Computed values

formula  space group  system  lab value  functional  remark  result
LiZnSb  F-43m  S substituting for Sb, 1 in 8  -  DFT-r2SCAN  -  calculated largest eigenvalue gap in the neighborhood of the Fermi level 0.262 eV; calculated HOMO-LUMO gap 0.000 eV
FO9Sc2Si2Y2  P1  intermediate defect pair  -  PW91  doubtful: the moment doesn't fit the electron count, so bands are partly filled on this k-mesh  calculated largest eigenvalue gap in the neighborhood of the Fermi level 4.364 eV; calculated HOMO-LUMO gap 0.000 eV
K2O3Zr  Pnma  -  -  PBE0@PBE  -  calculated largest eigenvalue gap in the neighborhood of the Fermi level 6.120 eV; calculated HOMO-LUMO gap 6.120 eV
MgO2Zn  Cmmm  neutral O vacancy (site 1 of 2), 32-site supercell  Mg0.5Zn0.5O (alloy): band gap = 4.5 eV (film, metastable solid solution)  HSE06@PBE  -  calculated largest eigenvalue gap in the neighborhood of the Fermi level 2.752 eV; calculated HOMO-LUMO gap 2.752 eV
Mo2S3Te  P3m1  -  -  r²SCAN+rVV10  -  calculated largest eigenvalue gap in the neighborhood of the Fermi level 0.269 eV; calculated HOMO-LUMO gap 0.269 eV
4H-SZn  -  ε_biaxial = +1.6%, strain plane (0001)  unstrained SZn (4H, P63mc): band gap = 3.85 eV  HSE06@PBE  -  calculated largest eigenvalue gap in the neighborhood of the Fermi level 3.285 eV; calculated HOMO-LUMO gap 3.285 eV
m-HfO2  -  neutral O interstitial, 24-site supercell  undoped HfO2 (monoclinic, P21/c): band gap = 5.7 eV  HSE06@PBE  -  calculated largest eigenvalue gap in the neighborhood of the Fermi level 5.720 eV; calculated HOMO-LUMO gap 5.720 eV
rocksalt BaS  Fm-3m  neutral Ba vacancy, 32-site supercell  undoped BaS (NaCl type, Fm-3m): band gap = 3.81 eV (single crystal, 2 K, indirect, X conduction band to Gamma valence band)  r²SCANh  -  calculated largest eigenvalue gap in the neighborhood of the Fermi level 2.643 eV; total spin magnetic moment of the cell 2 μB; largest local spin magnetic moment μ_spin 0.162 μB
SnGe3Se8  P-4  In substituting for Ge (site 1 of 2), 1 in 6  -  DFT-PBEsol  -  calculated largest eigenvalue gap in the neighborhood of the Fermi level 1.157 eV; calculated HOMO-LUMO gap 0.000 eV
CaLa2S4  I-42d  I incorporated on the S sublattice, substituted fraction x = 1/16  undoped CaLa2S4 (Th3P4 type, I-43d): band gap = 2.7 eV (powder)  DFT (LDA)  -  calculated largest eigenvalue gap in the neighborhood of the Fermi level 1.979 eV; calculated HOMO-LUMO gap 0.000 eV
WMoSe2S2  P3m1  Br substituting for S (site 2 of 4), 1 in 12  WMoSe2S2 (alloy, P63/mmc): optical gap = 1.74 eV (nanostructure, UV-Vis absorbance)  r²SCAN+rVV10  doubtful  calculated largest eigenvalue gap in the neighborhood of the Fermi level 0.448 eV
In8SSe6Te  Cm  -  -  HSE06@PBE  -  calculated largest eigenvalue gap in the neighborhood of the Fermi level 0.881 eV; calculated HOMO-LUMO gap 0.881 eV
HfS2  -  sheet  -  DFT-HSE06  -  calculated largest eigenvalue gap in the neighborhood of the Fermi level 1.998 eV; calculated HOMO-LUMO gap 1.998 eV
GaAl2N3  P3m1  Hg substituting for Ga, 1 in 4  GaAl2N3 (alloy, P63mc): band gap = 4.87 eV (film, optical transmittance and reflectance)  HSE03  -  calculated largest eigenvalue gap in the neighborhood of the Fermi level 1.975 eV; calculated HOMO-LUMO gap 0.000 eV; total spin magnetic moment of the cell 1 μB; largest local spin magnetic moment μ_spin 0.243 μB
AlInSe4Zn  I-4  neutral In on the Al site, 35-site supercell  -  HSEsol  -  calculated largest eigenvalue gap in the neighborhood of the Fermi level 2.378 eV; calculated HOMO-LUMO gap 2.378 eV
MgZnCl4  P-4m2  Au substituting for Mg, 1 in 4  -  DFT-PBEsol  -  calculated largest eigenvalue gap in the neighborhood of the Fermi level 2.546 eV; calculated HOMO-LUMO gap 0.076 eV
BMgNaO3  C2/c  -  -  DFT-r2SCAN  -  calculated largest eigenvalue gap in the neighborhood of the Fermi level 4.655 eV; calculated HOMO-LUMO gap 4.655 eV
HfO4Ti  C2  -  HfO4Ti (orthorhombic, Pbcn): optical gap = 3.42 eV (film, as deposited, indirect allowed transition, XPS Hf:Ti 0.48:0.52, optical absorption)  DFT-PBEsol  -  calculated largest eigenvalue gap in the neighborhood of the Fermi level 2.543 eV; calculated HOMO-LUMO gap 2.543 eV
Al3AsIn5P7  Cm  -  -  HSEsol  -  calculated largest eigenvalue gap in the neighborhood of the Fermi level 1.973 eV; calculated HOMO-LUMO gap 1.973 eV
HfO8Zr3  Pmm2  neutral O vacancy (site 6 of 6), 24-site supercell  -  HSE06@PBE  -  calculated largest eigenvalue gap in the neighborhood of the Fermi level 3.404 eV; calculated HOMO-LUMO gap 1.967 eV
HfSnGe2O8  Cmm2  -  -  DFT-PBE  -  calculated largest eigenvalue gap in the neighborhood of the Fermi level 1.924 eV; calculated HOMO-LUMO gap 1.924 eV
HfO8Si2Zr  I-4  -  -  HSE06@PBE  -  calculated largest eigenvalue gap in the neighborhood of the Fermi level 6.392 eV; calculated HOMO-LUMO gap 6.392 eV
GaIn3Se3Te  P3m1  -  -  HSE06@PBE  -  calculated largest eigenvalue gap in the neighborhood of the Fermi level 0.933 eV; calculated HOMO-LUMO gap 0.933 eV
beta-OPb  Pbcm  In incorporated on the Pb sublattice, substituted fraction x = 1/16  undoped OPb (massicot (β), Pbcm): band gap = 2.8 eV (approximate value)  DFT (LDA)  -  calculated largest eigenvalue gap in the neighborhood of the Fermi level 0.809 eV; calculated HOMO-LUMO gap 0.318 eV